{"formula": "monoclinic Ga2B3N5", "sg": "Cm", "case": "+1.5% biaxial strain in the (010) plane", "xc": "GGA-PBEsol", "volume [Å³/atom]": 8.0}
{"formula": "monoclinic Ni6AgCu", "sg": "C2/m", "xc": "SevenNet-0 (machine-learned potential)", "volume [Å³/atom]": 11.8}
{"formula": "WNb3S7Te", "sg": "Pm", "xc": "rev-vdW-DF2", "volume [Å³/atom]": 20.0}
{"formula": "Ca2BiTaO6", "sg": "Amm2", "xc": "MACE-MPA-0+D3(BJ) (machine-learned potential)", "volume [Å³/atom]": 21.0}
{"formula": "monoclinic Ag2CuGa2", "sg": "C2/m", "xc": "SOGGA", "volume [Å³/atom]": 15.0}
{"formula": "rhombohedral Sn7S6Se", "sg": "R-3", "case": "+1.5% biaxial strain in the (11-20) plane", "xc": "r²SCAN", "volume [Å³/atom]": 25.3}
{"formula": "monoclinic C5FeO5", "sg": "C2/c", "xc": "r2SCAN+D3(BJ)", "volume [Å³/atom]": 15.0, "lab value": "volume 16.01 Å³/atom (diffraction)"}
{"formula": "trigonal W2Si", "sg": "P-31m", "case": "+2% biaxial strain in the (0001) plane", "xc": "DFT-LDA", "volume [Å³/atom]": 17.4}